As measured, unstrained SiO2 (P42/mnm) has an optical gap of 8.75 eV (single crystal, 290 K, optical absorption threshold). According to HSE06, low quartz (SiO2) (under biaxial strain of +1% in the (0001) plane) has a computed smallest direct gap of 7.753 eV.
In the lab, unstrained BC2N (phase not stated) shows a band gap of 2.1 eV (indirect, high-resolution EELS). According to TASK, orthorhombic BC2N [Pmm2] (-2.25% (100) biaxial strain, out-of-plane dimension fixed) has a computed band gap of 2.2 eV.
According to SevenNet-l3i5 (machine-learned potential), monoclinic GaSbTe3 [Cc] has a lowest optical phonon at the zone centre (negative if imaginary) of 32.11 cm⁻¹.
At the r2SCAN level, rhodochrosite (MnCO3) (+2% (10-10) biaxial strain, out-of-plane dimension fixed) (remark: doubtful) shows an energy relative to the unstrained cell of 5.252 meV/atom.
At the PBE+D3(BJ) level, hexagonal WMoSe4 [P-6m2] shows a lowest optical phonon at the zone centre (negative if imaginary) of 28.46 cm⁻¹.
According to r2SCAN, orthorhombic ThCoAl4 [Cmcm] has a density of 6.179 g/cm³, a mean distance to the nearest neighbour of 2.574 Å, a lattice constant a of 4.090 Å, a lattice constant b of 15.67 Å, a lattice constant c of 6.691 Å and a mean distance from the Al site to its first shell of neighbours of 2.836 Å.
According to MACE-MPA-0 (machine-learned potential), trigonal CoPtNi [P3m1] has a lowest optical phonon at the zone centre (negative if imaginary) of 89.00 cm⁻¹.
At the PET-OMat-S (machine-learned potential) level, Al3PAs2 [Imm2] (-1% uniaxial strain along [100]) shows a volume of 22 Å³ per atom.
According to PBE, orthorhombic Fe3Co2Ni7 [Pmmm] has a net moment of 1.3 μB per atom.
At the PBE level, perovskite-type RbNbO3 [Amm2] shows an energy of formation of -2.4 eV per atom.
According to PBE, ZnCdCu4O6 [Cm] has a density of states within about 0.4 eV of the Fermi level of 0.349 states/eV per atom.
At the PW91 level, cubic MnFeIn4O8 [F-43m] (remark: not the ground state) shows a largest spin moment on one atom of 4.575 μB.
According to r2SCAN, trigonal WRe3Se2Te6 [P3m1] has a net moment of 0.2 μB per atom.
According to PBE+D3(BJ), trigonal Re2S3Se [P3m1] has a volume of 17 Å³ per atom.
According to PBE+D3(BJ), W2S3Se [Pmc21] has an energy relative to the Pmn21 order of -1.169 meV/atom.
At the RPBE level, tetragonal BaAl2TiO6 [I-42m] shows an energy of formation of -2.5 eV per atom.
According to r2SCAN+rVV10, monoclinic GdGaAl2O6 [Cm] has a largest spin moment on one atom of 6.745 μB.
As measured, Ga2O3 (alpha (corundum, rhombohedral), R-3c) has an electron mass of 0.316 m_e (film, along c, infrared ellipsometry). According to vdW-DF-cx, corundum-type Ga2O3 (+2.4% axial strain in the [11-20] direction) has a mean electron mass of 0.22 electron masses.
In experiments on unstrained TaCo3 (R-3m), the volume is 12.21 Å³/atom (diffraction). According to PBE, rhombohedral TaCo3 [R-3m] (+3% axial strain in the [0001] direction) has a volume of 12 Å³ per atom.
At the HSE06 level, tetragonal AlBN2 [P-4m2] (+1.2% shear deformation between [100] and [001]) shows a computed band gap of 4.4 eV.
According to CHGNet 0.3.0+D3(BJ) (machine-learned potential), trigonal SnO2 [P3_121] (+1% (10-10) biaxial strain, out-of-plane dimension fixed) has an energy relative to the unstrained cell of 0.884 meV/atom and a mean in-plane stress, positive in tension of 0.759 GPa.
According to PBE, monoclinic AgGaOSe [Pm] has an energy of formation of -0.6 eV per atom.
At the rev-vdW-DF2 level, ε-TaN [P-62m] (under biaxial strain of +2% in the (0001) plane) (remark: doubtful: the k-mesh, or the interpolation on it, may be too coarse) shows a density of states within about 0.2 eV of the Fermi level of 0.098 states/eV per atom.
According to MACE-MPA-0 (machine-learned potential), orthorhombic CeNiSi2 [Cmcm] (under biaxial strain of -2% in the (001) plane) has an energy relative to the unstrained cell of 9.381 meV/atom and a mean in-plane stress, positive in tension of -4.542 GPa.